Calculated properties

We ran PBE+D3(BJ) on WVAs₂Cl₂ [P6̄m2] and found that its volume is 17.4 Å^3/atom. When La₂AgInSb₄ [P4̄m2] is calculated with TPSS, the electronic DOS in a window of about ±0.2 eV centered on the Fermi energy is 0.413 states/eV per atom. We ran optB88-vdW on InBSb₂ [R3m] (remark: without LO-TO splitting) and found that its ω_max(Γ) is 487 cm-1. When TiNiSi₂ [P4/mmm] is calculated with DFT (PBE), the electronic DOS in a window of about ±0.2 eV centered on the Fermi energy is 0.491 states/eV per atom and the average Fermi velocity is 4.170 10⁵ m/s. We ran PBE+D3(BJ) on SnZnO₂ [P4mm] (under 1 GPa pressure) and found that its cell length a is 3.897 Å, its c lattice constant is 16.23 Å, its density ρ is 5.824 g/cm3, its average nearest-neighbor distance is 2.101 Å, its shortest Zn–neighbor distance in the first coordination shell is 1.991 Å and its distance from Zn to its farthest first-shell neighbor is 2.028 Å. When Co2Ni2GeSi3 [Pm] is calculated with DFT (PBEsol), the volume is 11.9 Å^3/atom. When MnFeNi2 [Pmmm] (-1% biaxial strain in the (001) plane) is calculated with AM05, the electronic DOS in a window of about ±0.4 eV centered on the Fermi energy is 0.977 states/eV per atom and the highest spin magnetic moment among all atomic sites is 2.801 μB. When GaSbSe₂Te [R3m] is calculated with PBEsol+D3 (remark: without LO-TO splitting), the ω_max(Γ) is 204 cm-1. We ran PET-OMAD-S+D3(BJ) (machine-learned potential) on lanthanum yttrium oxide [P3m1] (+1% strain applied along the [112̄0] axis) and found that its E_strained − E_unstrained is 0.486 meV atom⁻¹ and its tension-positive uniaxial stress is 1.184 GPa. We ran PET-MAD-S 1.6 (machine-learned potential) on ZrTi₂MoN₄ [R3m] and found that its Voigt–Reuss–Hill shear modulus is 117.8 GPa, its Young's modulus (Voigt–Reuss–Hill average) is 304.7 GPa, its single-crystal elastic constant C11 is 377.7 GPa, its single-crystal elastic constant C12 is 140.5 GPa, its single-crystal elastic constant C13 is 203.2 GPa and its single-crystal elastic constant C33 is 364.9 GPa. In experiments on unstrained ScAuSn (F-43m), the volume is 22.04 Å³/atom (diffraction). When half-Heusler ScAuSn [F4̄3m] (+3% strain applied along the [001] axis) is calculated with r2SCAN meta-GGA, the volume is 22.7 Å^3/atom. As measured, Ca3GeN (Pm-3m) has a volume of 21.53 Å³/atom (diffraction). When antiperovskite Ca₃GeN is calculated with MS2, the volume is 21.8 Å^3/atom. When copper peroxide [Fd3̄m] ((001) plane strained biaxially by +2%) is calculated with DFT (PBE), the magnetization M is 0.33 Bohr magnetons per atom. In the lab, TiC (Fm-3m) shows a shear modulus of 182 GPa (cubic, 293 K, polycrystal average from single-crystal data), a Young's modulus of 460 GPa (cubic), a C11 of 500 GPa (NaCl structure), a C12 of 113 GPa (cubic, single crystal, 298 K) and a C44 of 178 GPa (halite, single crystal). We ran DFT (PBE) on rock-salt titanium monocarbide and found that its electronic DOS in a window of about ±0.2 eV centered on the Fermi energy is 0.148 states/eV per atom, its Voigt–Reuss–Hill shear modulus is 184.2 GPa, its Young's modulus (Voigt–Reuss–Hill average) is 446.3 GPa, its single-crystal elastic constant C11 is 520.4 GPa, its single-crystal elastic constant C12 is 126.3 GPa and its single-crystal elastic constant C44 is 176.1 GPa. We ran Stillinger-Weber (force field) on Hg₄SSeTe₂ [Pm] and found that its Voigt–Reuss–Hill shear modulus is 16.12 GPa, its Young's modulus (Voigt–Reuss–Hill average) is 43.55 GPa, its Voigt-Reuss-Hill Poisson ratio ν_VRH is 0.350, its polycrystalline longitudinal sound velocity is 2.938 km s⁻¹, its vt (polycrystal) is 1.410 km s⁻¹ and its Debye temperature from elastic constants is 152.1 K. When NbIrGe [Pnma] (+1.5% biaxial strain in the (001) plane, other dimensions held) is calculated with DFT (PBE), the electronic DOS in a window of about ±0.4 eV centered on the Fermi energy is 0.514 states/eV per atom, the E_strained − E_unstrained is 9.972 meV atom⁻¹ and the avg. in-plane stress (+ = tension) is 6.713 GPa. We ran DFT (PBE) on Dy₄Ni₄Ge₅As₂ [I4/mmm] and found that its volume is 17.4 Å^3/atom. We ran DFT (PBE) on NbWO4 [Cmmm] (+1.2% biaxial strain in the (001) plane) and found that its electronic DOS in a window of about ±0.2 eV centered on the Fermi energy is 0.497 states/eV per atom, its E_strained − E_unstrained is 5.078 meV atom⁻¹ and its avg. in-plane stress (+ = tension) is 6.029 GPa. When MgCdTe₂ [P4/mmm] (-1% strain applied along the [001] axis) is calculated with DFT-LDA, the volume is 25.6 Å^3/atom. We ran GFN1-xTB (tight binding) on 2H-aluminium phosphide and found that its volume is 21.5 Å^3/atom. When Sc₃MnBC₃ [Cm] is calculated with DFT (PBE), the density ρ is 4.157 g/cm3, the average nearest-neighbor distance is 1.894 Å, the cell length a is 13.00 Å, the b lattice parameter is 3.440 Å, the c lattice constant is 4.493 Å and the lattice parameter β (conventional cell) is 109.8 °. Measurements on unstrained CsCu2I3 (Cmcm) find a volume of 35.30 Å³/atom (diffraction). We ran DFT (PBEsol) on CsCu₂I₃ [Cmcm] ((010) plane strained biaxially by +0.75%) and found that its volume is 34.6 Å^3/atom. When YGa2AlN4 [P-42m] is calculated with r2SCAN meta-GGA, the calculated Eg (direct) is 2.517 eV. When KLiTe₂ [P6₃/mmc] (under 2 GPa pressure) is calculated with DFT (PBE), the change in cell volume is -9.669 %.